Computed values

With HSE, we obtain for Sr₂MgTe₃ in P3̄m1, trigonal (P3̄m1-ordered, unlike-pair fraction 17%) a V/N of 33.4 Å^3/atom.
With r²SCAN, we obtain for Zn4S3Te in R3m a V/N of 21.7 Å^3/atom.
Calculations on Sn₂Si₄C₅Ge in Pmm2, orthorhombic (under 15 GPa pressure) with GGA-PBEsol yield a V/N of 12.2 Å^3/atom.
Calculations on Ta₄Ga₃Al in Pmm2, orthorhombic with HSE yield a V/N of 16.3 Å^3/atom.
Calculations on SrCu₂SiSe₄ in I222, orthorhombic with MACE-MPA-0 (machine-learned potential) yield a V/N of 23.5 Å^3/atom.
With GGA-PBEsol, we obtain for CaSnTi₂O₆ in P4mm, tetragonal a V/N of 12.4 Å^3/atom.
With HSE, we obtain for LuZrSi₂ in Amm2, orthorhombic a V/N of 18.6 Å^3/atom.
Calculations on RuCuAl in Imma with MACE-MPA-0 (machine-learned potential) yield a V/N of 13.0 Å^3/atom.
With r²SCAN, we obtain for In₂PAs in P3m1, trigonal a V/N of 27.1 Å^3/atom.
With SevenNet-0+D3(BJ) (machine-learned potential), we obtain for Na4SrTe2F2 in P4/mmm (at 1 GPa) a V/N of 26.9 Å^3/atom.
With GGA-PBEsol, we obtain for NaZnCdInS₄ in P1, triclinic (P1-ordered, unlike-pair fraction 60%) (remark: doubtful: it relaxed to a cell whose proportions differ from the given one's by over 8%) a V/N of 23.5 Å^3/atom.
Calculations on GdH₃ in P6₃/mmc, hexagonal ((0001) biaxial strain, ε = -1%) with mBEEF yield a V/N of 10.0 Å^3/atom. Experiment gives unstrained GdH3 (P-3c1) a volume of 10.13 Å³/atom (diffraction).
With r²SCAN, we obtain for ZnTe in P63/mmc (remark: doubtful: it relaxed to a cell whose proportions differ from the given one's by over 8%) a V/N of 30.2 Å^3/atom. When ZnTe (F-43m) is measured, the volume is 28.22 Å³/atom (diffraction).
With MACE-MPA-0 (machine-learned potential), we obtain for Cr6Al2O in P-3m1 (remark: doubtful: it relaxed to a cell whose proportions differ from the given one's by over 8%) a V/N of 16.6 Å^3/atom.
Calculations on Ce₂O₂Cl₅ in Cmmm, orthorhombic ((010) biaxial strain, ε = -0.75%) with GGA-PBEsol yield a V/N of 25.9 Å^3/atom.
Calculations on CaRhFeP₂ in I4̄m2, tetragonal with vdW-DF2 (remark: doubtful: it relaxed to a cell whose proportions differ from the given one's by over 8%) yield a V/N of 17.7 Å^3/atom.
With rigid-ion Morse (force field), we obtain for LiNbO3-type ZnGeO3 in R3c (-2.4% biaxial strain in the (11-20) plane) a V/N of 9.2 Å^3/atom.
Calculations on C4H20B4F2N2O6 in P-1 (at 3 GPa) with r2SCAN+D3(BJ)-ATM+SOC yield a V/N of 7.1 Å^3/atom.
With PET-MAD-S 1.6 (machine-learned potential), we obtain for ScHfSn in P4/nmm, tetragonal a V/N of 23.5 Å^3/atom.
With PET-OMAD-S (machine-learned potential), we obtain for Pt₇Cu in Fm3̄m, cubic (under uniaxial strain of +1% in the [111] direction) a V/N of 14.6 Å^3/atom. In experiments on unstrained Pt7Cu (Fm-3m), the volume is 14.77 Å³/atom (diffraction).
Calculations on Sc₆Ru₄CuAu in I4/mmm, tetragonal with GGA-PBEsol yield a V/N of 16.5 Å^3/atom.
Calculations on WAu₅ in Cmmm, orthorhombic with EAM (force field) (remark: doubtful: it relaxed to a cell whose proportions differ from the given one's by over 8%) yield a V/N of 17.3 Å^3/atom.
With r²SCAN, we obtain for Sn2VTe4 in P-1 a V/N of 30.1 Å^3/atom.
Calculations on USb₂ in P4/nmm, tetragonal with PET-OMat-S (machine-learned potential) yield a V/N of 27.0 Å^3/atom. Experiment gives USb2 (P4/nmm) a volume of 26.59 Å³/atom (diffraction).
With rVV10, we obtain for C₆H₁₄AgN₄O₁₂ in P1̄, triclinic ((001) biaxial strain, ε = -1%) a V/N of 9.2 Å^3/atom.
With GGA-PBEsol, we obtain for MnAl₆Ge₂ in P6̄2m, hexagonal a V/N of 15.7 Å^3/atom.
Calculations on NbO2 in I41/amd with r²SCAN yield a V/N of 11.8 Å^3/atom. Measurements on NbO2 (I41/a) find a volume of 11.72 Å³/atom (diffraction).
Calculations on RbDyO₂ in R3̄m, rhombohedral with GGA-PBEsol yield a V/N of 16.8 Å^3/atom. Experiment gives it a volume of 16.96 Å³/atom (diffraction).
Calculations on C₁₆H₄Cl₄N₄ in P1̄, triclinic with rVV10 yield a V/N of 12.4 Å^3/atom. In experiments on it, the volume is 12.89 Å³/atom (296 K, diffraction).
Calculations on La3B2C2N2 in C2/m (+1% biaxial strain in the (100) plane) with r²SCAN yield a V/N of 16.1 Å^3/atom.
With HISS, we obtain for GaAl₄N₂As₃ in I4̄m2, tetragonal (under 3 GPa pressure) a V/N of 16.2 Å^3/atom.
With PET-OMat-S (machine-learned potential), we obtain for Ni3PdAu4Bi8 in P-3m1 a V/N of 23.6 Å^3/atom.